First-principles data

- C6H2F4O2 in P21/c, #14, +3% biaxial strain in the (010) plane: DD-RSH-CAM computed smallest direct gap 6.660 eV
- wurtzite CdTe in P63mc: r2SCANh computed smallest direct gap 1.690 eV [experiment: CdTe (wurtzite, P63mc): band gap 1.53 eV (nanostructure, micro-photoluminescence)]
- TaAg3SSe3 in R3m, #160, -2% biaxial strain in the (11-20) plane: hybrid DFT (HSE06) computed smallest direct gap 3.059 eV, harmonic average of the effective mass of holes over crystal directions 0.672 m_0, strain energy 2.938 meV/atom, avg. in-plane stress (+ = tension) -0.751 GPa
- LaSO in Cmce, -3.6% biaxial strain in the (010) plane, other dimensions held: PBE0@PBE computed smallest direct gap 4.049 eV